Calculations on triclinic C₂₈H₁₂F₄N₄O₂S₂ (P1̄) (at p = 2 GPa) with HSEsol yield a computed bandgap energy of 0.75 eV.
Calculations on monoclinic PdPtSn₂S₆ (Cm) with HSE12 yield a computed bandgap energy of 2.30 eV.
Calculations on trigonal InGa₇Se₇S (P3m1) (at p = 4.5 GPa) with LDA yield a computed bandgap energy of 0.78 eV.
With PBEsol0, we obtain for CdMoF6 (R-3) (+1.6% biaxial strain in the (0001) plane, other dimensions held) a computed bandgap energy of 2.98 eV.
Calculations on monoclinic MgSn₂O₃ (C2/m) with rev-vdW-DF2 yield a computed bandgap energy of 1.76 eV.
Calculations on monoclinic Be₄Mg₂SeTe₅ (Cm) (at p = 2 GPa) with HSE06 yield a computed bandgap energy of 2.85 eV.
With LAK, we obtain for tetragonal Li₃SbSe₄ (I4/mmm) a computed bandgap energy of 0.00 eV.
Calculations on rhombohedral Mg₄Au₃Ga (R3̄m) with MS-PBEl yield a computed bandgap energy of 0.00 eV.
Calculations on cubic Zn₇Sn (Fm3̄m) with HSE06 yield a computed bandgap energy of 0.00 eV.
With evGW@r²SCAN, we obtain for beta-Li3PO4 (Pmn21) (-1% uniaxial strain along [100]) a computed bandgap energy of 10.22 eV. In the lab, unstrained Li3PO4 (Pnma) shows an optical gap of 8.16 eV (single crystal, 293 K, optical absorption edge at K = 100 cm-1).
Calculations on XeF2 (I4/mmm) (at 4 GPa) with rVV10 yield a computed bandgap energy of 1.89 eV.
Calculations on trigonal SnGeSi₁₀ (P3m1) with MS0 yield a computed bandgap energy of 0.38 eV.